- Rb$_2$NiCl$_5$(100) slab [I4mm], d$_{slab}$ = 14.1 Å: HISS largest local spin magnetic moment μ$_{spin}$ 1.064 μ_B
- Li$_4$CaSb$_2$ [R$\bar{3}$m], manganese substitutional on lithium (11-fold site), 1/28 substitution: HSE06+SOC largest local spin magnetic moment μ$_{spin}$ 4.304 μ_B, highest atom-resolved orbital moment m$_L$ in absolute value 0.021 μ_B
- Pt$_6$Ni$_5$Zn(001) slab [Immm], d$_{slab}$ = 5.7 Å: PBEsol (remark: doubtful: the k-mesh, or the interpolation on it, may be too coarse) largest local spin magnetic moment μ$_{spin}$ 0.741 μ_B
- BaLa$_2$FeS$_5$ [I4/mcm]: r2SCAN+rVV10 largest local spin magnetic moment μ$_{spin}$ 3.317 μ_B
- Mg$_2$MnSe$_3$(100) slab [Imm2], d$_{slab}$ = 6.3 Å: r²SCAN (remark: not the ground state) largest local spin magnetic moment μ$_{spin}$ 4.422 μ_B
- Co$_2$P$_2$O$_7$(110) slab [C2/m], d$_{slab}$ = 10.0 Å: PBEsol largest local spin magnetic moment μ$_{spin}$ 2.578 μ_B
- Cs$_2$Pd$_2$CoS$_4$ [Fmmm]: Hartree-Fock largest local spin magnetic moment μ$_{spin}$ 1.026 μ_B
- RbBC4N4 [I41/a], Ge substituting for B, 1 in 4: BEEF-vdW (remark: doubtful: the cell's symmetry or starting geometry may have kept it from a lower structure) largest local spin magnetic moment μ$_{spin}$ 0.174 μ_B
- Mg$_4$NiO$_5$(100) slab [C2/m], d$_{slab}$ = 8.6 Å: HISS largest local spin magnetic moment μ$_{spin}$ 1.707 μ_B
- VOF(001) slab [P4$_1$2$_1$2], d$_{slab}$ = 4.6 Å: HSE12 largest local spin magnetic moment μ$_{spin}$ 1.654 μ_B
- In$_2$VO$_5$(001) slab [Cmcm], d$_{slab}$ = 10.3 Å: MVS largest local spin magnetic moment μ$_{spin}$ 0.982 μ_B
- orthorhombic CoZnSnO4 [Imma]: LDA largest local spin magnetic moment μ$_{spin}$ 2.516 μ_B
- Ag2Cr2SiS6 [C2/m]: HSE12 (remark: not the ground state) largest local spin magnetic moment μ$_{spin}$ 2.964 μ_B
- CmCl$_3$(0001) slab [P6$_3$/m], d$_{slab}$ = 4.1 Å: r2SCAN+SOC largest local spin magnetic moment μ$_{spin}$ 6.544 μ_B, highest atom-resolved orbital moment m$_L$ in absolute value 0.194 μ_B
- TiVO4 [I41md], (100) surface, 9.7 Å film: HISS largest local spin magnetic moment μ$_{spin}$ 1.584 μ_B
- MgMn$_5$O$_8$ [I$\bar{4}$m2]: r²SCAN (remark: not the ground state) largest local spin magnetic moment μ$_{spin}$ 4.414 μ_B
- Na2Te3Mo3O16 [C2], neutral Li interstitial, 24-atom cell: PBEsol (remark: doubtful: the result may have an error that comes from the set-up or the analysis) largest local spin magnetic moment μ$_{spin}$ 0.251 μ_B
- RbMgCrBr$_6$(11$\bar{2}$0) slab [P312], d$_{slab}$ = 6.6 Å: r²SCAN largest local spin magnetic moment μ$_{spin}$ 2.877 μ_B
- CuSiO$_3$ [P2$_1$/m]: rev-vdW-DF2 (remark: not the ground state) largest local spin magnetic moment μ$_{spin}$ 0.634 μ_B
- K2NiCl5 [I4mm]: optPBE-vdW largest local spin magnetic moment μ$_{spin}$ 0.670 μ_B
- FeCo$_4$Ni(11$\bar{2}$0) slab [P3m1], d$_{slab}$ = 6.1 Å: r²SCAN largest local spin magnetic moment μ$_{spin}$ 3.216 μ_B
- Ra2LaOsO6 [Fm-3m], (110) surface, 9.1 Å film: HSEsol (remark: not the ground state) largest local spin magnetic moment μ$_{spin}$ 1.655 μ_B
- Sr$_2$FeAlO$_6$ [P4/mmm], zinc substitutional on aluminum, 1/4 substitution: HSE12s largest local spin magnetic moment μ$_{spin}$ 3.534 μ_B
- U$_2$TlSe$_6$ [Immm]: HISS largest local spin magnetic moment μ$_{spin}$ 1.893 μ_B
- BaUSi2O8 [Cmcm], neutral O vacancy (site 3 of 5), 24-atom cell: DD-r2SCANH (remark: doubtful: differences from other cells or methods may come from unequal k-meshes, smearings or other settings) largest local spin magnetic moment μ$_{spin}$ 1.344 μ_B
- AlVNb$_2$O$_8$ [Cm]: HSE06 largest local spin magnetic moment μ$_{spin}$ 1.827 μ_B
- Ca$_2$MnO$_4$ [Cmce]: TASK (remark: not the ground state) largest local spin magnetic moment μ$_{spin}$ 2.988 μ_B; vs expt.: Ca2MnO4 (I41/acd): ordered moment 2.6 μB (for Mn, 1.5 K, neutron powder diffraction)
- NiB$_2$SiO$_6$ [R$\bar{3}$]: r2SCAN+rVV10 largest local spin magnetic moment μ$_{spin}$ 1.725 μ_B
- orthorhombic perovskite NaCoF$_3$(100) slab, d$_{slab}$ = 8.4 Å: HSE06 (remark: not the ground state) largest local spin magnetic moment μ$_{spin}$ 2.740 μ_B
- HSbS$_2$ [P$\bar{1}$], neutral antimony-on-sulfur antisite (next to 1 H), calculated in a cell of 32 atoms: TASK largest local spin magnetic moment μ$_{spin}$ 0.239 μ_B
- ReCr$_2$O$_6$(100) slab [P4$_2$/mnm], d$_{slab}$ = 4.5 Å: r²SCAN largest local spin magnetic moment μ$_{spin}$ 2.446 μ_B
- CsK2Cu3Sb2 [R-3m], neutral Sb vacancy, 32-atom cell: mBEEF largest local spin magnetic moment μ$_{spin}$ 0.015 μ_B